According to r²SCAN, rhombohedral TiAl3O6 (space group R3, #146) has a calculated band gap E_g of 0.00 eV.
At the r²SCAN level, rhombohedral SnGe3(11-20) surface (space group R3m, #160) (8.5 Å film with H-terminated surfaces) shows a calculated band gap E_g of 0.90 eV.
According to GGA-PBEsol, body-centered cubic radium has a calculated band gap E_g of 0.00 eV.
At the r2SCAN+rVV10 level, monoclinic ScInNb2S4Se4 (space group Cm, #8) shows a calculated band gap E_g of 0.00 eV.
At the rSCAN level, anatase-type zirconia(110) surface (space group I41/amd, #141) (7.1 Å thick) shows a calculated band gap E_g of 3.79 eV. Experiment gives bulk ZrO2 (phase not stated) a band gap of 5.7 eV (approximate).
At the DFT-LDA level, a (110) film of TiSnS4 (about 8 Å thick (on the ordered crystal's own axes), with Se for the outermost S) shows a calculated band gap E_g of 0.50 eV.
According to HSE06@PBE, trigonal InAl2P3(11-20) surface (space group P3m1, #156) (4.0 Å thick) has a calculated band gap E_g of 2.86 eV.
At the r²SCAN level, rhombohedral Lu3AlO6 (space group R-3, #148) shows a calculated band gap E_g of 4.96 eV.
According to rev-vdW-DF2, orthorhombic HfSnS4(110) surface (space group Imma, #74) (10.2 Å thick) has a calculated band gap E_g of 1.10 eV.
At the HSE06@PBE level, a (11-20)-oriented film of MgZnSe2 (t ≈ 10 Å, outermost Se atoms replaced with O) shows a calculated band gap E_g of 2.77 eV.
At the PBE+D3(BJ) level, a two-dimensional (2D) nanosheet of β-zirconium nitride chloride (3-layer) shows a calculated band gap E_g of 1.80 eV. When bulk ZrNCl (R-3m) is measured, the band gap is 2.5 eV.
At the GGA-PBE level, beta-nickel hydride(001) surface (5.6 Å thick) shows a calculated band gap E_g of 0.00 eV.